{"formula": "MgZn3O4", "sg": "Pmm2", "xc": "DFT (PBEsol)", "remark": "doubtful", "low-frequency dielectric constant": 8.8}
{"formula": "phosphorus (P)", "case": "2D sheet", "xc": "vdW-DF-C09", "ionization potential (IP) [eV]": 4.99}
{"formula": "CuAu-type InGaP2", "xc": "DFT (PBE)", "remark": "doubtful", "low-frequency dielectric constant": 14.6}
{"formula": "In4PAs2Sb", "sg": "Cm", "xc": "DFT (PBE)", "K0 [GPa]": 47}
{"formula": "hexagonal boron nitride", "xc": "GW (G₀W₀@PBEsol)", "theoretical E_gap [eV]": 5.11, "lab value": "band gap = 6.4 eV (hexagonal, approximate)"}
{"formula": "NiCuIn", "sg": "P63/mmc", "xc": "DFT (PBE)", "volume per atom [Å³/atom]": 14.7}
{"formula": "Lu3Ru2", "sg": "P6_3/m", "xc": "DFT (PBE)", "remark": "doubtful", "average DOS within approximately ±0.2 eV of the Fermi level [states/eV per atom]": 0.456}
{"formula": "W4S5Se3", "sg": "P3m1", "case": "-1% biaxial strain in the (0001) plane", "xc": "DFT (r2SCAN)", "electron effective mass m* [m_0]": 0.59}
{"formula": "NaInTe2", "sg": "I4/mcm", "case": "at 1 GPa", "xc": "DFT (r2SCAN)", "volume per atom [Å³/atom]": 30.5, "lab value": "NaInTe2 (I4/mcm) at ambient pressure: volume = 31.53 Å³/atom (diffraction)"}
{"formula": "PtNiGeSi", "sg": "Pmn2_1", "case": "+0.75% biaxial strain in the (100) plane", "xc": "DFT (PBEsol)", "unit-cell parameter a [Å]": 3.497, "b [Å]": 5.489, "lattice constant c [Å]": 5.920, "volumetric mass density [g/cm³]": 10.36, "mean NN distance [Å]": 2.372, "shortest Ni–neighbor distance in the first coordination shell [Å]": 2.410}
{"formula": "RuNiSi4", "sg": "R-3m", "xc": "SCAN", "volume per atom [Å³/atom]": 13.8}
{"formula": "WMoS2Se2", "case": "2D sheet", "xc": "DFT (PBEsol)", "ionization potential (IP) [eV]": 5.50}
{"formula": "Ge2SSe", "sg": "R-3m", "xc": "DFT (LDA)", "Hill-averaged shear modulus GH [GPa]": 55.86, "VRH Young's modulus [GPa]": 133.4, "C11 [GPa]": 142.7, "C12 [GPa]": 28.71, "C13 [GPa]": 46.99, "C33 [GPa]": 122.0}
{"formula": "body-centered cubic palladium", "xc": "MACE-MPA-0 (machine-learned potential)", "remark": "doubtful: the cell is unstable against strain in DFT", "C11 [GPa]": 130.2, "C12 [GPa]": 148.4, "C44 [GPa]": 93.22}
{"formula": "BiSbTe3", "case": "2D sheet", "xc": "DFT (PBEsol)", "unit-cell parameter a [Å]": 4.286, "b [Å]": 7.454, "mean NN distance [Å]": 3.024, "thickness d from the bottommost to the topmost atom [Å]": 7.466}
{"formula": "NbWAl6", "sg": "P4/mmm", "xc": "r²SCAN+SOC", "average DOS within approximately ±0.2 eV of the Fermi level [states/eV per atom]": 0.395}